Computed values

formula; space group; case; lab value; theory; remark; result
wurtzite ZnTe; -; (11-20) in-plane biaxial strain of +2%; ZnTe (P63mc): band gap 2.3 eV (nanostructure, micro-photoluminescence of single nanowires at room temperature); DD-RSH-CAM; -; calculated minimum vertical band gap 2.205 eV
RhTa2; I4/mcm; -; -; SCAN; -; calculated band gap 0.00 eV
MnCrNb2; Fm-3m; -2% [001] uniaxial strain; -; PET-OMat-S (machine-learned potential); -; "elastic strain energy 5.380 meV per atom; stress along the uniaxial loading direction (positive for tension) -5.927 GPa"
W2P; I4/mcm; -; -; GGA-PBEsol; without LO-TO splitting; ω_max(Γ) 410 cm-1
SnRhNb; F-43m; +0.75% [111] uniaxial strain; -; OFR2; -; "elastic strain energy 0.582 meV per atom; stress along the uniaxial loading direction (positive for tension) 1.394 GPa"
Si4C3Ge; I-42m; +1.6% uniaxial strain along [001], other dimensions held; -; r²SCAN; -; "average nearest-neighbor distance 1.979 Å; shortest center-to-vertex distance in the Ge coordination polyhedron 2.247 Å; longest Ge–neighbour distance in the first coordination sphere 2.247 Å"
W2Re; Cmmm; -; -; GGA-PBEsol; without LO-TO splitting; ω_max(Γ) 209 cm-1
ZnRh2Mo; I4/mmm; with the lattice vectors of TaRh2Zn; -; WC; -; "D(E) averaged from about 0.2 eV below to about 0.2 eV above E_F 0.988 states/eV per atom; mean Fermi velocity ⟨v_F⟩ 2.774 10⁵ m/s"
In6Au2CuPd3; R-3; -; -; LDA; -; calculated band gap 0.00 eV
ZnCdMg2O4; P-4m2; pressurized to 4 GPa; -; SCAN0; -; calculated band gap 3.94 eV
NbGaCa2O6; I4/m; -; -; GGA-PBEsol; doubtful; average electron effective mass 2.30 m0
Ag2InBSe4; I-4; -; -; PET-OMat-S (machine-learned potential); -; "shear modulus (VRH average) 17.42 GPa; VRH-averaged elastic modulus E 47.15 GPa; stiffness matrix element C11 73.41 GPa; stiffness matrix element C12 44.34 GPa; stiffness matrix element C13 45.46 GPa; stiffness matrix element C33 66.59 GPa"
Co2Fe7; P-31m; -; -; EAM (force field); without LO-TO splitting; ω_max(Γ) 252 cm-1
Zr3In; P63/mmc; -; Zr3In (Pm-3m): volume 22.18 Å³/atom (diffraction); OFR2; -; V/N 21.9 Å3/atom
GaAl3N4; P-43m; +0.75% biaxial strain in the (001) plane; -; GGA-PBEsol; -; "elastic strain energy 0.898 meV per atom; average in-plane stress (tensile positive) 1.947 GPa"
Zn4As2IBr; I-4; -; -; PET-OMAD-S (machine-learned potential); -; formation energy -0.37 eV atom⁻¹
InZn3LaBa; P3m1; -; -; HSE; -; formation energy -0.40 eV atom⁻¹
Au2Ge2BiSb; Pm; -; -; TPSS; doubtful: it includes the strain energy of another functional's geometry; AuGeBi–AuGeSb mixing energy (P3m1 endmembers as reference) 4.712 meV per atom
HgMg3S4; R3m; -; -; HLE16; -; "mean clamped-ion dielectric constant 3.906; isotropically averaged refractive index n(λ → ∞) 1.976"
Sn2GaAgBa; I4mm; -; -; r²SCAN; -; formation energy -0.46 eV atom⁻¹
AuSbSe2; R-3m; -; -; PET-OMat-S (machine-learned potential); -; lowest optical-branch frequency at the BZ center (negative for an imaginary mode) 31.26 cm-1
AuNaK2O; P4/mmm; -; -; GGA-PBEsol; -; average electron effective mass 0.33 m0
B-V2O5; -; (010) in-plane biaxial strain of +1.5%; unstrained V2O5 (Pmmn): electronic permittivity 4, refractive index 2.42; r²SCAN; -; "lowest optical-branch frequency at the BZ center (negative for an imaginary mode) 86.47 cm-1; mean clamped-ion dielectric constant 7.786; isotropically averaged refractive index n(λ → ∞) 2.790"
GaZnSrGe2; I-4m2; -; -; GGA-PBEsol; -; "stiffness matrix element C33 69.97 GPa; stiffness matrix element C44 30.82 GPa; direction-averaged Drude plasma frequency 5.010 eV; ħω_p,ab 5.664 eV; c-axis Drude plasma frequency 3.339 eV; directionally averaged resistivity–mean free path product 17.29 10⁻¹⁶ Ω m²"